Calculated properties

crystal  symmetry  case  measured  method  remark  result
cubic Cu<sub>3</sub>Zn<sub>3</sub>P<sub>4</sub>  #215  -  -  DFT-PBEsol  -  cell volume per atom 16.2 Å3/atom
monoclinic ordered Ga<sub>0.5</sub>Al<sub>1.5</sub>BAs<sub>3</sub>  #8  -  -  DFT-PBE  -  conduction-band effective mass 0.22 m_0
rhombohedral ordered In<sub>0.5</sub>GaAl<sub>0.5</sub>S<sub>3</sub>  #146  -  -  DFT-PBE  -  directionally averaged hole effective mass (harmonic mean) 0.637 m_0
orthorhombic ordered W<sub>0.5</sub>Mo<sub>0.5</sub>Si<sub>2</sub>  #67  biaxially strained by +1% in the (010) plane  -  CHGNet 0.3.0 (machine-learned potential)  -  cell volume per atom 13.8 Å3/atom
triclinic Mn<sub>3</sub>Fe<sub>2</sub>O<sub>6</sub>  #1  -  -  PBE+U  -  ΔH<sub>f</sub> -1.75 eV atom⁻¹
tetragonal MnFe<sub>3</sub>Ni<sub>4</sub>  #139  +1.5% uniaxial deformation along [001], cell otherwise fixed  -  MACE-MPA-0 (machine-learned potential)  -  strain energy 2.610 meV/atom; σ (uniaxial, tension positive) 4.760 GPa
cubic Mn<sub>4</sub>Fe<sub>2</sub>B  #227  -  -  DFT-PBE  -  cell volume per atom 10.8 Å3/atom
monoclinic InCu<sub>7</sub>O<sub>4</sub>  #12  uniaxial strain ε = -1% along [001]  -  DFT-PBE  -  conduction-band effective mass 0.22 m_0
monoclinic TaWMo<sub>2</sub>N<sub>2</sub>  #11  uniaxial strain ε = -1.5% along [100]  -  DFT-PBEsol  -  cell volume per atom 11.9 Å3/atom
cubic GdTl<sub>3</sub>  #221  -  -  DFT-PBE  -  bulk modulus B<sub>0</sub> 44 GPa
Hf2ZrMoC4  C2/m  -  -  LDA (VWN)  -  density of states N(E) averaged over approximately E<sub>F</sub> ± 0.2 eV 0.359 states/eV per atom
L10 TiGa  -  biaxially strained by +2.4% in the (001) plane  -  DFT-PBEsol  -  length of lattice vector a 2.846 Å; lattice constant c 3.813 Å; density ρ 6.320 g/cc; mean nearest-neighbor separation 2.772 Å; distance from gallium to the closest atom in its first coordination shell 2.772 Å; distance from Ga to its farthest first-shell neighbor 2.846 Å
orthorhombic tin monoxide (SnO)  #31  -  SnO (P4/nmm): volume 17.48 Å³/atom (diffraction)  r2SCAN+rVV10  -  cell volume per atom 18.9 Å3/atom
orthorhombic CdBiO<sub>2</sub>Cl  #63  -  -  DFT (LDA)  without LO-TO splitting  highest optical phonon frequency at Γ 577 cm⁻¹
Pb4S2SeTe  Pmm2  -  -  DFT-PBEsol  doubtful: the gap is so narrow that the bands may be inverted  directionally averaged hole effective mass (harmonic mean) 0.319 m_0
Mg3Zn4O7  R3m  R3m order with 29% unlike pairs  -  DFT-PBEsol  -  directionally averaged hole effective mass (harmonic mean) 0.728 m_0